{"compound": "ScZnAlC2", "space_group": "P-4m2", "method": "DFT (PBE)", "remark": "doubtful", "electron effective mass m* [mₑ]": 0.59}
{"compound": "ordered NiGe0.5Si0.5", "space_group": "P21", "system": "(001)-plane biaxial strain: -2.4%, cell clamped out of plane", "method": "DFT (PBE)", "calculated band gap [eV]": 0.00}
{"compound": "ordered In1.5Al0.5NSb", "space_group": "Cmm2", "method": "DFT (r2SCAN)", "volumetric mass density [g cm⁻³]": 6.017, "average nearest-neighbor distance ⟨d_NN⟩ [Å]": 2.231, "unit-cell edge length a [Å]": 6.765, "unit-cell parameter b [Å]": 8.566, "cell length c [Å]": 6.124, "mean Sb-site bond distance (CN = 4) [Å]": 2.870}
{"compound": "LiNbO3", "space_group": "P4/mbm", "method": "DFT (PBEsol)", "average volume per atom [A^3/atom]": 11.2, "experimental value": "LiNbO3 (R3c): volume 10.55 Å³/atom (diffraction)"}
{"compound": "ZrO2", "space_group": "Pca21", "method": "DFT (r2SCAN)", "average volume per atom [A^3/atom]": 11.4, "experimental value": "volume 11.28 Å³/atom (diffraction)"}
{"compound": "CaMg4Y", "space_group": "P-6m2", "system": "+1.6% biaxial strain in the (0001) plane, other dimensions held", "method": "WC", "calculated band gap [eV]": 0.00}
{"compound": "CdSnGe2O7", "space_group": "C2", "method": "DFT (r2SCAN)", "calculated band gap [eV]": 2.56}
{"compound": "ZnMnSe2", "space_group": "R3m", "method": "PET-OMat-S (machine-learned potential)", "enthalpy of formation [eV atom⁻¹]": -0.55}
{"compound": "ZrSiO4 (zirconium silicate)", "space_group": "P2", "method": "DFT (r2SCAN)", "enthalpy of formation [eV atom⁻¹]": -3.20, "experimental value": "ZrSiO4 (zircon, I41/amd): formation enthalpy -2035.5 kJ/mol (298 K, drop solution calorimetry)"}
{"compound": "SnOS", "space_group": "P4/nmm", "method": "PET-OMAD-S (machine-learned potential)", "average volume per atom [A^3/atom]": 15.4}
{"compound": "wurtzite indium phosphide", "system": "-2% (11-20) biaxial strain", "method": "GFN1-xTB (tight binding)", "average volume per atom [A^3/atom]": 26.2, "experimental value": "unstrained InP (F-43m): volume 25.27 Å³/atom (diffraction)"}
{"compound": "ScGa2AlO6", "space_group": "Cm", "system": "-0.75% (100) biaxial strain", "method": "LAK", "calculated min. direct gap [eV]": 3.714}
{"compound": "K2AgInCl6", "space_group": "Fm-3m", "method": "DFT (PBE)", "VRH shear modulus G [GPa]": 6.55, "modulus of elasticity (Hill average) [GPa]": 18.18, "stiffness matrix element C11 [GPa]": 42.47, "stiffness matrix element C12 [GPa]": 19.01, "stiffness matrix element C44 [GPa]": 4.35}
{"compound": "ordered CdS0.5Se0.5", "space_group": "Pm", "system": "uniaxial strain ∥ [100]: -1%", "method": "DFT (PBEsol)", "d_max from Cd to its first coordination shell [Å]": 2.640, "mean strain normal to the load axis [%]": 0.361}
{"compound": "CoZnO2", "space_group": "R-3m", "system": "started as C2/m", "method": "MACE-MPA-0 (machine-learned potential)", "average volume per atom [A^3/atom]": 10.2}
{"compound": "CoNi3Si8", "space_group": "Cmmm", "method": "MACE-MPA-0 (machine-learned potential)", "average volume per atom [A^3/atom]": 13.3}
{"compound": "Mg3ScAg4", "space_group": "Im-3m", "method": "vdW-DF-C09", "Fermi-level density of states [states/eV per atom]": 0.620}
{"compound": "CdGeBi2", "space_group": "I-42d", "method": "DFT (r2SCAN)", "remark": "doubtful", "electronic DOS in a window of about ±0.2 eV centered on the Fermi energy [states/eV per atom]": 0.077}
{"compound": "ordered ZrS1.5Se0.5", "space_group": "P-3m1", "method": "PBE+D3(BJ)", "enthalpy of formation [eV atom⁻¹]": -1.58}
{"compound": "4H-SiC", "space_group": "P63mc", "system": "+1.5% biaxial strain in the (0001) plane", "method": "DFT (PBE)", "remark": "without LO-TO splitting", "top zone-centre optical mode [cm⁻¹]": 881, "experimental value": "unstrained SiC (3-layer polytype, F-43m): highest zone-centre phonon 795 cm⁻¹ (Raman)"}
{"compound": "ordered CuIn0.5Ga0.5O2", "space_group": "P-3m1", "method": "DFT (PBEsol)", "calculated band gap [eV]": 0.28}
{"compound": "t-selenium", "method": "DFT (PBE)", "remark": "without LO-TO splitting", "top zone-centre optical mode [cm⁻¹]": 230, "experimental value": "highest zone-centre phonon 233 cm⁻¹ (trigonal, vibrational spectroscopy)"}
{"compound": "AlGaSe2Te", "space_group": "R3m", "method": "PET-OMat-S (machine-learned potential)", "remark": "doubtful: it includes the strain energy of another functional's geometry", "enthalpy of formation [eV atom⁻¹]": -0.46}
{"compound": "Gd2Zr3Ir3", "space_group": "P63/mcm", "method": "PBE+U", "enthalpy of formation [eV atom⁻¹]": -0.57}